First-principles data

compound; space group; system; experimental value; method; remark; result
SnTiHf2C4; P3m1; -; -; PBEsol; -; formation enthalpy 0.0 eV/atom
GeSi6C; R3m; at a pressure of 10 GPa; -; PBEsol; without LO-TO splitting; highest optical phonon frequency at Γ 781 cm^-1
post-perovskite MgGeO3; Cmcm; +0.75% uniaxial strain along [010]; unstrained MgGeO3 (Pbca): optical gap = 5.68 eV (polycrystal, 295 K, diffuse reflectance); HSE06; -; calculated E_g (direct) 4.709 eV
Zn2HfY; P4/mmm; -; -; SevenNet-0 (machine-learned potential); -; V/N 20 Å³ per atom
ordered Y3HgAl0.5In1.5; I4mm; -; -; HSE06; -; formation enthalpy -0.6 eV/atom
CdInF3; Pm-3m; -; -; LDA; -; formation enthalpy -2.0 eV/atom
BeAl2Te3Se; P1; -; -; PBEsol; -; "Hill shear modulus 25.11 GPa; polycrystalline Young's modulus (Hill) 62.32 GPa; maximum zone-centre vibrational frequency of the computational cell 472.2 cm^-1; excess enthalpy over a mechanical mixture of I-4 BeAl2Te4 and I-4 BeAl2Se4 13.23 meV/atom; Poisson's ratio (Hill) 0.241; isotropic aggregate V_P 3.965 km s⁻¹"
CaSrSbI; R3m; -; -; PBEsol; -; formation enthalpy -1.4 eV/atom